* tetragonal HfRh₂Ga (space group I4/mmm, No. 139): DFT-r2SCAN volume 15.3 Å³/atom
* tetragonal BaNbNO₂ (space group P4mm, No. 99): DFT-PBEsol volume 14.1 Å³/atom
* MnCdCl2 (space group C2/m): DFT-PBEsol volume 24.5 Å³/atom
* trigonal Pb₂SnSTe₂ (space group P3m1, No. 156), (0001) biaxial strain, ε = -1.6%: DFT-r2SCAN volume 30.6 Å³/atom
* tetragonal Ba₂Sr₂Mg₄Si₃Ge (space group I4mm, No. 107): r2SCAN+SOC volume 27.3 Å³/atom
* trigonal ZrSn₂S₅Se (space group P3m1, No. 156), (0001) biaxial strain, ε = -1.6%: SCAN+rVV10 volume 23.0 Å³/atom
* BaIrRhO6 (space group P312), +1% uniaxial strain along [0001]: SevenNet-0 (machine-learned potential) volume 15.6 Å³/atom
* orthorhombic Zn₆SeTe₅ (space group Pmm2, No. 25): DFT-r2SCAN volume 27.5 Å³/atom
* tetragonal TiZn₂Si (space group P4/mmm, No. 123), (001) biaxial strain, ε = +1%: DFT (LDA) volume 13.5 Å³/atom
* RuAl2 (space group Fddd), at 3 GPa: DFT-HSE06 volume 13.4 Å³/atom
* rhombohedral CdGa₄P₄Se (space group R3m, No. 160): CHGNet 0.3.0+D3(BJ) (machine-learned potential) volume 21.4 Å³/atom
* orthorhombic HfNb₃N₄ (space group Pmmm, No. 47): DFT (LDA) volume 10.5 Å³/atom
* cubic AgBC₄N₄ (space group P4̄3m, No. 215): SevenNet-l3i5 (machine-learned potential) volume 19.4 Å³/atom
* C38-type MnAlGe, at 5 gigapascals: r2SCAN+rVV10 volume 14.1 Å³/atom [experimental value: MnAlGe (P4/nmm) at ambient pressure: volume = 15.15 Å³/atom (diffraction)]
* La2Al2Se (space group R-3m): DFT-HSE06 volume 26.6 Å³/atom
* tetragonal ZrIn₂Si (space group I4/mmm, No. 139): DFT-HSE06 volume 20.0 Å³/atom